Q: What does r²SCAN give for an In dopant on a Cd site (site 6 of 6) in monoclinic CdS (cadmium sulfide) (#8) (1 out of 18)?
A: The lattice constant a is 7.228 Å, the length of lattice vector b is 4.173 Å, the lattice parameter c is 20.55 Å, the average of the 4 shortest interatomic distances from the doping site is 2.538 Å and the atomic volume change ΔΩ/Ω_0 is 1.020 %.

Task: estimate the r²SCAN result for Mn2Ir9Rh (P4/mmm).
Answer: lattice constant a 3.818 Å and lattice parameter c 11.50 Å

Task: estimate the r²SCAN result for tetragonal Ba₃Sn₂ (#96).
Answer: lattice constant a 6.667 Å, lattice parameter c 18.06 Å, mass per unit volume 5.375 g/cc, mean nearest-neighbour (NN) spacing 3.336 Å and minimum nearest-neighbour distance 2.975 Å

Q: What does r²SCAN give for trigonal Ga₈P₃As₂Sb₃ (#156)?
A: The lattice constant a is 4.064 Å and the lattice parameter c is 26.84 Å.

Task: estimate the r²SCAN result for Ag2Cu7 (Immm).
Answer: lattice constant a 2.717 Å, length of lattice vector b 3.306 Å, lattice parameter c 25.70 Å, mass per unit volume 9.505 g/cc, mean nearest-neighbour (NN) spacing 2.531 Å and minimum nearest-neighbour distance 2.483 Å

Task: estimate the r²SCAN result for an Al dopant on a Mg site (next to 4 Ir and 10 Mg) in trigonal Mg₆Ir₂Ag (#164) (1 out of 24).
Answer: lattice constant a 4.552 Å, lattice parameter c 8.486 Å, average of the 14 shortest interatomic distances from the doping site 2.981 Å and atomic volume change ΔΩ/Ω_0 -0.310 %

Task: estimate the r²SCAN result for monoclinic Lu₃BiO₃ (#12).
Answer: lattice constant a 12.82 Å, length of lattice vector b 3.800 Å and lattice parameter c 11.51 Å

Task: estimate the r²SCAN result for a Li dopant on an Au site in rhombohedral Mn₂AuC (#166) (14.3% Li-doped).
Answer: lattice constant a 2.909 Å, lattice parameter c 19.83 Å, average of the 12 shortest interatomic distances from the doping site 2.823 Å and atomic volume change ΔΩ/Ω_0 -0.664 %

Task: estimate the r²SCAN result for a Sr dopant on an Y site in B1 yttrium nitride (6.25% Sr-doped).
Answer: lattice constant a 4.919 Å, average of the 6 shortest interatomic distances from the doping site 2.568 Å and atomic volume change ΔΩ/Ω_0 1.421 %

Task: estimate the r²SCAN result for orthorhombic SrSnO₃ (strontium stannate) (#74).
Answer: lattice constant a 5.727 Å, length of lattice vector b 8.065 Å, lattice parameter c 5.774 Å, mass per unit volume 6.334 g/cc, mean nearest-neighbour (NN) spacing 2.149 Å and average distance between Sn and its 6 nearest neighbours 2.059 Å
Experimentally, SrSnO3 (orthorhombic, Pnma) has a density of 6.56 g/cm³ (powder, X-ray density).

Task: estimate the r²SCAN result for a Sn dopant on a Ga site (next to 3 As and 1 P) in triclinic InGa₃PAs₃ (#1) (1 out of 12).
Answer: lattice constant a 4.075 Å, length of lattice vector b 7.083 Å, lattice parameter c 7.061 Å, average of the 4 shortest interatomic distances from the doping site 2.642 Å and atomic volume change ΔΩ/Ω_0 2.562 %

Task: estimate the r²SCAN result for Ra substituting for Cs in CsBF4 (Pnma) (1 in 4).
Answer: lattice constant a 10.12 Å, length of lattice vector b 5.490 Å, lattice parameter c 7.548 Å, average of the 17 shortest interatomic distances from the doping site 3.517 Å and atomic volume change ΔΩ/Ω_0 -1.879 %

Task: estimate the HSE result for MgZn4S4Te (R3m).
Answer: lattice constant a 3.976 Å, lattice parameter c 48.68 Å, mass per unit volume 4.049 g/cc, mean nearest-neighbour (NN) spacing 2.388 Å and minimum nearest-neighbour distance 2.329 Å

Q: What does r²SCAN give for a Pd dopant on a Si site in chalcopyrite magnesium silicon arsenide (#122) (1 out of 16)?
A: The lattice constant a is 5.935 Å, the lattice parameter c is 10.65 Å, the average of the 4 shortest interatomic distances from the doping site is 2.432 Å and the atomic volume change ΔΩ/Ω_0 is 0.256 %.

Q: What does r²SCAN give for trigonal SrAu₂AgZn₂ (#164)?
A: The lattice constant a is 4.471 Å, the lattice parameter c is 7.172 Å, the mass per unit volume is 9.631 g/cc, the mean nearest-neighbour (NN) spacing is 2.760 Å and the minimum nearest-neighbour distance is 2.596 Å.

Q: What does r²SCAN give for trigonal SrGa₂Si₂ (#164)?
A: The lattice constant a is 4.175 Å, the lattice parameter c is 7.418 Å, the mass per unit volume is 4.201 g/cc, the mean nearest-neighbour (NN) spacing is 2.624 Å and the minimum nearest-neighbour distance is 2.483 Å.

Task: estimate the r²SCAN result for a Ni dopant on a W site in hexagonal WRh₃ (#194) (1 out of 6).
Answer: lattice constant a 5.446 Å, lattice parameter c 4.338 Å, average of the 12 shortest interatomic distances from the doping site 2.707 Å and atomic volume change ΔΩ/Ω_0 -0.809 %

Task: estimate the r²SCAN result for Ta4N5 (I4/m).
Answer: lattice constant a 6.861 Å, lattice parameter c 4.269 Å, mass per unit volume 13.12 g/cc, mean nearest-neighbour (NN) spacing 2.104 Å and minimum nearest-neighbour distance 2.073 Å
Experimentally, Ta4N5 (I4/m) has a = 6.835, c = 4.272 Å.

Q: What does HSE give for a P dopant on a Se site (site 1 of 2) in monoclinic Mg₃Se₂Te (#9) (1 out of 16)?
A: The lattice constant a is 7.454 Å, the length of lattice vector b is 13.06 Å, the lattice parameter c is 7.429 Å, the average of the 4 shortest interatomic distances from the doping site is 2.572 Å and the atomic volume change ΔΩ/Ω_0 is -0.132 %.

Q: What does GGA-PBEsol give for rhombohedral GeHfO₃ (#160)?
A: The lattice constant a is 5.765 Å and the lattice parameter c is 7.271 Å.

Task: estimate the r²SCAN result for rhombohedral Th₃Pt₄ (#148).
Answer: lattice constant a 13.80 Å and lattice parameter c 5.784 Å

Q: What does r²SCAN give for trigonal HfMoN (#156)?
A: The lattice constant a is 3.148 Å and the lattice parameter c is 4.787 Å.

Q: What does r2SCAN+D3(BJ) give for monoclinic GeSe₂ (germanium diselenide) (#12) (remark: doubtful: a label or description may not fit the structure that was computed)?
A: The lattice constant a is 11.10 Å, the length of lattice vector b is 6.134 Å and the lattice parameter c is 6.214 Å.

Task: estimate the r²SCAN result for an In dopant on a Ge site (site 1 of 5) in trigonal Sn₆Ge₅Si₅ (#156) (1 out of 15).
Answer: lattice constant a 4.195 Å, lattice parameter c 27.79 Å, average of the 4 shortest interatomic distances from the doping site 2.684 Å and atomic volume change ΔΩ/Ω_0 0.809 %

Task: estimate the r²SCAN result for monoclinic YInAl₄N₆ (#8).
Answer: lattice constant a 5.695 Å, length of lattice vector b 9.943 Å and lattice parameter c 5.146 Å

Q: What does GGA-PBEsol give for a Sb dopant on a Si site (next to 3 Ge and 1 Si) in orthorhombic SiGe (#38) (biaxial ε_∥ = +1.5% on (101̄0), 6.25% Sb)?
A: The lattice constant a is 13.06 Å, the length of lattice vector b is 3.981 Å, the lattice parameter c is 6.793 Å, the average of the 4 shortest interatomic distances from the doping site is 2.612 Å and the atomic volume change ΔΩ/Ω_0 is 0.720 %.

Task: estimate the HSE result for a Ti dopant on a Ge site in monoclinic Ge₂N₂O (#8) (1 out of 12).
Answer: lattice constant a 5.813 Å, length of lattice vector b 9.429 Å, lattice parameter c 5.154 Å, average of the 4 shortest interatomic distances from the doping site 1.866 Å and atomic volume change ΔΩ/Ω_0 1.630 %

Task: estimate the r²SCAN result for Cd substituting for In (site 1 of 2) in In4BSb5 (Cm) (1 in 12).
Answer: lattice constant a 7.721 Å, length of lattice vector b 22.35 Å, lattice parameter c 4.369 Å, average of the 4 shortest interatomic distances from the doping site 2.798 Å and atomic volume change ΔΩ/Ω_0 -0.563 %

Q: What does r²SCAN give for Y3Se2 (R-3m)?
A: The lattice constant a is 3.945 Å, the lattice parameter c is 29.68 Å, the mass per unit volume is 5.289 g/cc, the mean nearest-neighbour (NN) spacing is 2.881 Å and the minimum nearest-neighbour distance is 2.854 Å.

Task: estimate the r²SCAN result for a Br dopant on a Si site in cubic barium disilicide (1 out of 16).
Answer: lattice constant a 6.844 Å, average of the 3 shortest interatomic distances from the doping site 3.087 Å and atomic volume change ΔΩ/Ω_0 4.585 %

Q: What does r²SCAN give for a Fe dopant on a Pd site in tetragonal TiPd₂ (#139) (1 out of 18)?
A: The lattice constant a is 3.240 Å, the lattice parameter c is 8.669 Å, the average of the 14 shortest interatomic distances from the doping site is 2.870 Å and the atomic volume change ΔΩ/Ω_0 is -0.358 %.

Q: What does r²SCAN give for Mg2Au9 (C2/m)?
A: The lattice constant a is 14.87 Å, the length of lattice vector b is 4.095 Å, the lattice parameter c is 6.520 Å, the mass per unit volume is 15.84 g/cc, the mean nearest-neighbour (NN) spacing is 2.863 Å and the conventional unit-cell parameter β is 105.8 degrees.